DFT-r2SCAN predicts that a sheet of GeSb2STe3 (+1.6% uniaxial strain along a shortest lattice vector, other dimensions held) has a theoretical band gap of 0.3 eV.
PBE0@PBE gives Si₂GeO₆ (C222, #21) a theoretical band gap of 7.4 eV.
DFT-PBEsol gives Ni₂In₃ (P3̄m1, #164) (ε_biax = +1% in the (112̄0) plane) a theoretical band gap of 0.0 eV.
DFT-HSE06 predicts that In₂GaNAs₂ (P3m1, #156) has a theoretical band gap of 0.0 eV.
HSE06@PBE predicts that PbSnO2 (P4/nmm) (-1.6% biaxial strain in the (001) plane) has a theoretical band gap of 1.1 eV.
HSE06@PBE predicts that Mg₃ZnCd₂S₃Se₃ (Cm, #8) (uniaxially strained by +3% along [010], zero transverse strain) has a theoretical band gap of 2.5 eV.
DFT-PBEsol gives Mg₅ZnO₆ (P3̄m1, #164) a theoretical band gap of 3.4 eV.
DFT-PBE predicts that ordered Y₃Sc₀.₅Ga₀.₅N₄ (C2/m, #12) has a theoretical band gap of 0.4 eV.
In the lab, unstrained WO3 (γ, monoclinic I) shows a band gap of 2.6 eV (298 K). GW (G₀W₀@PBE) predicts that WO₃ (Pm3̄m, #221) (ε_biax = -0.75% in the (110) plane) has a theoretical band gap of 0.9 eV.
Experiment gives Ga0.75Al0.25N (alloy, P63mc) a band gap of 3.95 eV (film, 106 nm, 300 K, spectroscopic ellipsometry). DFT-PBEsol predicts that ordered Ga₀.₇₅Al₀.₂₅N (Cm, #8) (uniaxial strain ∥ [001]: -1.5%) has a theoretical band gap of 2.4 eV.
When Al2O3 (R-3c) is measured, the band gap is 8.8 eV. DFT-PBEsol gives alpha-Al2O3 (R-3c) a theoretical band gap of 5.8 eV.
HSE06@PBE predicts that ordered In₀.₅Al₁.₅O₃ (Cm, #8) (ε_biax = +1.6% in the (001) plane) has a theoretical band gap of 4.9 eV.
DFT-PBEsol gives KLaTe₂ (R3̄m, #166) (uniaxial strain ∥ [11̄00]: -3%) a theoretical band gap of 1.3 eV.
DFT-PBE gives AuLiGa₂ (Fm3̄m, #225) a theoretical band gap of 0.0 eV.
In the lab, Mg0.5Zn0.5O (alloy) shows a band gap of 4.5 eV (film). HSE06@PBE gives ordered Mg₀.₅Zn₀.₅O (R3m, #160) a theoretical band gap of 3.3 eV.
DFT-r2SCAN predicts that GeZrO₄ (P4̄m2, #115) (lattice fixed to that of HfZrO₄) has a theoretical band gap of 0.6 eV.